DFT results

L12 Co3Ti
functional: GGA-PBEsol
DOS within ~0.2 eV of EF: 1.324 states/eV per atom
avg. Fermi velocity vF: 2.307 10⁵ m/s
spin polarisation in the vicinity of the Fermi level: -42.26 %
maximum site-projected spin moment: 0.915 Bohr magnetons

A15 IrTi3 in Pm-3n, neutral antisite titanium on the iridium sublattice, 32-site supercell, μ_Ti at the Ti-rich limit
functional: r2SCAN meta-GGA
E_form: 0.78 eV

ordered Ge0.625Si0.375 in P3m1, neutral silicon vacancy (site 2 of 3), periodic cell with 32 atoms
functional: rev-vdW-DF2
total spin magnetic moment of the cell: 0.001 Bohr magnetons
maximum site-projected spin moment: 0.000 Bohr magnetons

nickel titanium tantalum oxide NiTiTa2O8 in Imm2, tungsten on the tantalum site (site 2 of 2), substitution level 1/6
functional: GGA-PBE
total spin magnetic moment of the cell: 5 Bohr magnetons
maximum site-projected spin moment: 1.435 Bohr magnetons

B4C4CaPb in I422, (100) slab, thickness t = 5.4 Å
functional: MACE-MPA-0 (machine-learned potential)
specific surface energy: 2.15 J m⁻²

ordered PbSe0.5S0.5 in P4/mmm
functional: GGA-PBEsol
elastic Debye temperature θD: 215.0 K

trigonal Te in P3121, (0001) slab, thickness t = 4.0 Å
functional: MACE-MPA-0 (machine-learned potential)
remark: doubtful
specific surface energy: 0.32 J m⁻²

AlAsBiGa in R3m, cadmium on the gallium site, substitution level 1/7
functional: GGA-PBEsol
substitution energy: 0.48 eV

ordered Mg2.5Zn0.5Al in Amm2
functional: r2SCAN meta-GGA
E_f: 0.02 eV/atom

ordered Hf0.5Ti0.5Si2 in F222, (110) slab, thickness t = 4.2 Å
functional: GGA-PBE
remark: doubtful: it includes the strain energy of another functional's geometry
specific surface energy: 1.85 J m⁻²

zinc oxide ZnO, (10-10) slab, thickness t = 11.2 Å
functional: GGA-PBEsol
CBM depth below vacuum: 4.95 eV
observed: electron affinity = 4.6 eV ((10-10) face)

ordered Sn0.5Si0.5O2 in Cmmm, neutral oxygen vacancy (next to 1 Si and 2 Sn), +1.5% biaxial strain in the (001) plane ({001} in the parent tetragonal cell), 24-atom supercell
functional: GGA-PBEsol
mean outward displacement of first-shell atoms from the defect site: -0.096 angstrom
largest displacement magnitude among host-lattice atoms: 0.219 angstrom

ordered Ga0.75Al0.25N in C2/m
functional: GGA-PBE
Voigt–Reuss–Hill shear modulus: 150.1 GPa
isotropic Young's modulus in the Voigt–Reuss–Hill (VRH) scheme: 367.0 GPa
Voigt-Reuss-Hill Poisson ratio ν_VRH: 0.223
longitudinal wave velocity of the polycrystalline aggregate: 8.076 km s⁻¹
S-wave velocity of the polycrystalline material: 4.823 km s⁻¹
elastic Debye temperature θD: 753.0 K

pyrite-type ZnSe2 in Pa-3
functional: PBE0@PBE
calculated Eg (direct): 2.505 eV

2H-SnS2 in P-3m1, sheet, 2 layers
functional: DFT-LDA
CBM depth below vacuum: 5.56 eV
observed: SnS2 (P-3m1): electron affinity = 4.2 eV

tantalum vanadium oxide TaVO5 in Pmn21, (100) slab, thickness t = 5.6 Å
functional: r2SCAN meta-GGA
specific surface energy: 0.65 J m⁻²